Formula, Space group, System, Functional, Calculated direct band gap [eV], measured
ordered BeI1.25Br0.75, P1, "biaxial ε_∥ = -0.5%, (001) plane", revPBE+D3(BJ), 4.527, -
TlBiS2, R-3m, -, HSE06@PBE, 0.881, band gap 0.4 eV
Hf2TiSiO8, I-4m2, [110]–[001] shear strain: +3.6%, GW (G0W0@PBEsol), 6.185, -
PbCd2F6, I4/mmm, "biaxial ε_∥ = -1.5%, (001) plane", PBE, 3.445, -
ordered ZnS0.75Se0.25, P3m1, -, HSE06@PBE, 2.746, -
GeHfO4, P63mc, -, GW (G0W0@PBE), 6.926, -
antifluorite K2Te, -, "biaxial ε_∥ = -0.5%, (110) plane", PBE0@PBE, 3.588, -
Li2TaVO6, R3, at the lattice parameters of Li2TaNbO6, mBJ, 3.166, -
GaP, F-43m, at the lattice parameters of InP, B3PW91, 0.694, "unstrained GaP (zincblende, F-43m): smallest direct gap 2.78 eV (300 K)"
cubic BaZrO3, -, "biaxial ε_∥ = -1%, (110) plane", r²SCAN, 3.954, "unstrained BaZrO3 (cubic perovskite, Pm-3m): smallest direct gap 4.86 eV (UV-visible transmittance)"
BN, P-6m2, "biaxial ε_∥ = +3%, (0001) plane", GW (G0W0@PBE), 5.775, "BN (hexagonal (layered), P63/mmc): smallest direct gap 6.42 eV (film, 300 K, photocurrent excitation spectroscopy)"
ordered W0.75Mo0.25O3, P4, "under uniaxial strain of +2% in the [001] direction, other dimensions fixed", PBE0@PBE, 2.937, -
rhombohedral KNbO3, R3m, external pressure of 2 GPa, PBE0@PBE, 5.407, -
Ga2TeSe, R3m, -, PBE0, 1.437, "GaTe0.5Se0.5 (alloy, monoclinic, C2/m): band gap 1.8 eV (nanostructure, photoluminescence)"
2H-SnS2, P-3m1, +1% biaxial strain in the (0001) plane, GW (G0W0@PBE), 2.317, "unstrained SnS2 (CdI2 type (C6), P-3m1): smallest direct gap 2.88 eV (direct transition, optical absorption)"
SrTiO3, Amm2, at the lattice parameters of BaTiO3, PBE, 3.146, unstrained SrTiO3 (cubic perovskite): smallest direct gap 3.75 eV (Γ-Γ)